First-principles data

Calculations on SrTeO<sub>3</sub> (space group R-3) with r²SCAN yield a volume of 20.0 Å³ per atom. In the lab, SrTeO3 (C2) shows a volume of 17.89 Å³/atom (295 K, diffraction).
With r²SCAN+rVV10, we obtain for MoTi<sub>4</sub>C<sub>4</sub>N (space group R-3m) a volume of 10.0 Å³ per atom.
Calculations on BiCa<sub>2</sub>H<sub>2</sub> (space group I4/mmm) with HSE yield a volume of 19.7 Å³ per atom.
Calculations on TaBiCaO<sub>5</sub> (space group Pbca) with r²SCAN yield a volume of 14.3 Å³ per atom.
Calculations on Ga<sub>2</sub>BeTe<sub>4</sub> (space group I-4) with r²SCANh yield a volume of 28.8 Å³ per atom.
With r²SCAN, we obtain for Co<sub>9</sub>MnWV (space group R3m) a volume of 11.4 Å³ per atom.
With r²SCAN+rVV10, we obtain for ZnNa<sub>2</sub>Se<sub>2</sub> (space group Ibam) a volume of 23.1 Å³ per atom.
With r²SCAN, we obtain for Zn<sub>2</sub>Ag<sub>4</sub>Y (space group I4/mmm) a volume of 18.1 Å³ per atom.
Calculations on CdTi2O5 (space group Cmcm) with HSE yield a volume of 14.6 Å³ per atom.
With r²SCAN, we obtain for BaTi2O5 (space group Cmcm) a volume of 12.8 Å³ per atom. In the lab, BaTi2O5 (C2) shows a volume of 12.70 Å³/atom (293 K, diffraction).
With HSE, we obtain for Y<sub>2</sub>CaTe<sub>4</sub> (space group C2/m) a volume of 35.2 Å³ per atom.
With r²SCAN, we obtain for LaKSe<sub>2</sub> (space group R-3m) a volume of 32.4 Å³ per atom.
With r²SCAN, we obtain for Al<sub>6</sub>Fe<sub>5</sub> (space group I4/mmm) a volume of 12.3 Å³ per atom.
Calculations on hexagonal WC (space group P-6m2) with r²SCAN yield a volume of 10.4 Å³ per atom. As measured, it has a volume of 10.32 Å³/atom (diffraction).
With r²SCAN, we obtain for ZnHgSeS (space group R3m) a volume of 24.3 Å³ per atom.
With r²SCAN, we obtain for Ag<sub>6</sub>TlF<sub>12</sub> (space group R-3) a volume of 15.1 Å³ per atom.
With r²SCAN, we obtain for ScLuO<sub>2</sub> (space group R-3m) a volume of 15.9 Å³ per atom.
With HSE, we obtain for chalcopyrite GaCuS<sub>2</sub> a volume of 18.9 Å³ per atom. In the lab, GaCuS2 (I-42d) shows a volume of 18.72 Å³/atom (diffraction).
Calculations on Al2VO5 (space group Pnnm) with r²SCAN yield a volume of 11.5 Å³ per atom.
With r²SCAN, we obtain for VIn<sub>3</sub>O<sub>6</sub> (space group Ia-3) a volume of 12.4 Å³ per atom.
Calculations on AlNi<sub>2</sub>Ge<sub>3</sub> (space group C222<sub>1</sub>) with r²SCAN yield a volume of 14.3 Å³ per atom.
Calculations on Gd2Co7-type Fe<sub>7</sub>Th<sub>2</sub> with r²SCAN yield a volume of 16.0 Å³ per atom. Experiment gives Fe7Th2 (P63/mmc) a volume of 16.08 Å³/atom (diffraction).
Calculations on Au<sub>3</sub>Mg<sub>5</sub>Ba (space group Cmcm) with r²SCAN yield a volume of 23.7 Å³ per atom.
With r²SCAN+rVV10, we obtain for orthorhombic perovskite ZrSrO<sub>3</sub> (space group Pnma) a volume of 13.8 Å³ per atom. In experiments on it, the volume is 13.79 Å³/atom (diffraction).
Calculations on NdNaO<sub>2</sub> (space group I4<sub>1</sub>/amd) with r²SCAN yield a volume of 15.4 Å³ per atom.
Calculations on AlNb<sub>6</sub>Sb (space group Pm-3) with r²SCAN yield a volume of 17.9 Å³ per atom.
With r²SCAN, we obtain for GaBe<sub>2</sub>CuS<sub>4</sub> (space group I-42m) a volume of 16.4 Å³ per atom.
With r²SCAN, we obtain for CuAg<sub>2</sub>AsS<sub>4</sub> (space group I-4) a volume of 21.0 Å³ per atom.
Calculations on MgRb<sub>4</sub>Cl<sub>6</sub> (space group R-3c) with r²SCAN+rVV10 yield a volume of 30.2 Å³ per atom.
With r²SCAN, we obtain for Al<sub>6</sub>Pd<sub>5</sub> (space group P-3m1) a volume of 15.0 Å³ per atom.
Calculations on clathrate-I Na<sub>4</sub>Si<sub>23</sub> with r²SCAN yield a volume of 19.6 Å³ per atom. As measured, it has a volume of 19.59 Å³/atom (diffraction).
With r²SCAN, we obtain for Hg<sub>4</sub>Se<sub>3</sub>S (space group Pmn2<sub>1</sub>) a volume of 28.7 Å³ per atom.